zirconium selenide (ZrSe2) (P63mc), 2D sheet, 4 layers by TASK (remark: doubtful) => E_vac − E_CBM 4.9 eV; vs measured: ZrSe2 (P-3m1): electron affinity = 5.02 eV ((001) face, photoemission threshold minus known band gap)
intermetallic RuPt2NiAl4 (I4/mmm), cobalt at the nickel position, 1 in 4 by HSE06 => ΔE_sub 0.7 eV
zirconium tantalum silicide (ZrTaSi) (P4/nmm) by PBEsol => E_form -0.8 eV atom⁻¹
intermetallic Ag9Cu (P4/m), (101) surface, 10.1 Å film by HSE12 (remark: doubtful: it includes the strain energy of another functional's geometry) => γ_surf 1.0 J/m2
ClIPb (P4/nmm), (100) surface, 11.8 Å film by LDA => E_vac − E_CBM 4.3 eV
aluminum selenide (Al2Se3) (I41md), neutral vacant selenium site (2-fold site), 30-atom cell, Al-rich by LDA (remark: doubtful: it includes the strain energy of another functional's geometry) => formation energy E_f 1.8 eV
barium lutetium oxide (Ba3Lu4O9) (R3) by r2SCAN => volume per atom 16 A^3/atom; vs measured: volume = 16.24 Å³/atom (diffraction)
intermetallic SrNi4Ga2 (I4/mcm), (101) surface, 7.9 Å film by r2SCAN+rVV10 => mean density of states in a window of roughly ±0.2 eV centred on EF 0.751 states/eV per atom
CGaTa2 MAX phase, tin at the gallium position, 1 in 8 by HSE12 => mean density of states in a window of roughly ±0.4 eV centred on EF 0.274 states/eV per atom
W3MoS2Te6 (Pmm2), Sc substituting for W (site 3 of 3), 1 in 6 by rVV10 => ΔE_sub -1.1 eV
ScZrZn2 (Fm-3m), (110) surface, 11.6 Å film by r2SCAN+SOC => mean density of states in a window of roughly ±0.2 eV centred on EF 0.841 states/eV per atom
intermetallic V5Al (Cmmm) by LDA (remark: doubtful: it includes the strain energy of another functional's geometry) => E_form -0.1 eV atom⁻¹
intermetallic NiCu5 (Amm2) by HSE06 => theoretical VBM–CBM gap 0.0 eV
CaFe4Al8 (C2/m), neutral B interstitial, 26-atom cell by LDA => mean density of states in a window of roughly ±0.4 eV centred on EF 0.551 states/eV per atom, near-EF spin polarization -32.25 %, cell spin magnetic moment 10.84 μ_B, maximum local spin moment 1.535 μ_B
Mo3S2SeTe3 (Cm), 2D sheet, 1 layer by HISS (remark: doubtful) => E_vac − E_CBM 4.2 eV
SrCoAsO6 (P312), (11-20) surface, 7.3 Å film by HSE06 => E_vac − E_CBM 5.7 eV
Ti7Al (Fm-3m), Ga substituting for Al, 1 in 4 by PBEsol => ΔE_sub -0.3 eV
intermetallic TiMo3, thin (010)-oriented layer, about 9 Å thick ({110} on the underlying cubic axes) by mBEEF => mean density of states in a window of roughly ±0.2 eV centred on EF 0.950 states/eV per atom
Hf6CoSe2 (P31m) by PBEsol => mean density of states in a window of roughly ±0.4 eV centred on EF 0.601 states/eV per atom
Cd2HgS2Te (I-4m2), (100) surface, 4.3 Å film by PBEsol => ionization potential (IP) 5.3 eV
intermetallic TiNi2Al5 (P2/m), gallium at the aluminum position (site 3 of 4), 1 in 20 by HSE06 => mean density of states in a window of roughly ±0.4 eV centred on EF 0.416 states/eV per atom
corundum-type In2O3 (R-3c), (0001) surface, 4.9 Å film by LAK (remark: doubtful: it includes the strain energy of another functional's geometry) => γ_surf 1.5 J/m2
Cu2Ga2NiPdZr2 (P-4m2), neutral vacant copper site (14-fold site), 32-atom cell, from the pure elements by HSE06 (remark: doubtful: it includes the strain energy of another functional's geometry) => formation energy E_f 0.4 eV
strontium beryllium nitride (SrBe2N2) (I4/mcm), (100) surface, 8.4 Å film by HSE12 => theoretical VBM–CBM gap 2.9 eV
Heusler Co2FeGa, indium at the iron position, 1 in 8 by r2SCAN+rVV10 => ΔE_sub 1.9 eV
Ge2SnF8 (C2/m), sheet, 1 layer by r2SCAN+rVV10+SOC => E_form -2.4 eV atom⁻¹
InSbSTe2 (Pm), sheet, 1 layer by r2SCAN+D3(BJ) => cleavage energy 0.3 J/m2
intermetallic Ti3Ni5 (P4/mmm), (110) surface, 6.5 Å film by WC => work function φ 3.9 eV
Zr3Ti4NiSi8 (Pm) by OFR2 => mean density of states in a window of roughly ±0.4 eV centred on EF 0.479 states/eV per atom
K2PbSSe (P-1), antimony at the selenium position, 1 in 6 by LDA => cell spin magnetic moment 1 μ_B, maximum local spin moment 0.576 μ_B
intermetallic La2Zr3Zn2 (R3m), (11-20) surface, 7.6 Å film by PBEsol => work function φ 3.4 eV
AgFeS2O8 (C2/m), Ti substituting for Fe, 1 in 4 by PBEsol (remark: not the ground state) => ΔE_sub -5.5 eV